Computed values

1. rhombohedral AlGaAsSb [R3m]: MACE-MPA-0 (machine-learned potential) volume per atom 27 Å³ per atom
2. HfSi [Cmmm]: PBE lowest zone-center optical phonon frequency (negative if imaginary) 93.02 cm⁻¹
3. zinc-blende copper(I) chloride [F-43m], initialized as B3 (zinc blende): PBEsol+D3(BJ) bulk modulus 67 GPa; vs measured: bulk modulus 40 GPa (cubic ZnS type, mean cation polyhedral modulus, equals crystal's by symmetry)
4. monoclinic ordered NiGe0.375Si0.625 [Cm]: PET-OMat-S (machine-learned potential) volume per atom 13 Å³ per atom
5. orthorhombic Sn2CSi5 [Cmm2], under uniaxial strain of -1% in the [100] direction: r2SCAN volume per atom 20 Å³ per atom
6. cubic lead titanate [Pm-3m], initial space group: Pm-3m: PBE volume per atom 12 Å³ per atom; vs measured: PbTiO3 (P4mm): volume 12.68 Å³/atom (298 K, diffraction)
7. tetragonal trimolybdenum phosphide [I-42m], uniaxial strain ∥ [001]: -2.25%, transverse dimensions constant: PBE (remark: doubtful: it includes the strain energy of another functional's geometry) ΔE vs. the undeformed cell 31.43 meV per atom
8. rhombohedral AgCoMn2Sb2 [R3m], under uniaxial strain of -3% in the [11-20] direction: PBE volume per atom 19 Å³ per atom
9. rhombohedral IrLiF6 [R-3]: vdW-DF-cx electronic density of states near the Fermi level (within about 0.2 eV) 0.794 states/eV per atom, electron spin polarization in an energy window around EF -99.90 %, largest atomic spin magnetic moment 1.167 μB
10. Ni [Fm-3m]: PET-OMat-S (machine-learned potential) volume per atom 11 Å³ per atom; vs measured: volume 10.94 Å³/atom (293 K, diffraction)
11. HfZrSi2O8 [P1]: rSCAN (remark: doubtful: it includes the strain energy of another functional's geometry) heat of formation -3.3 eV/atom
12. trigonal Ga4Hg4SSe7 [P3m1]: r2SCAN+D3(BJ) density ρ 6.974 g/cm^3, average distance from each atom to its closest neighbor 2.571 Å, a 3.720 Å, c-axis lattice parameter 33.10 Å, Hg-site bond length averaged over the 4 nearest neighbours 2.746 Å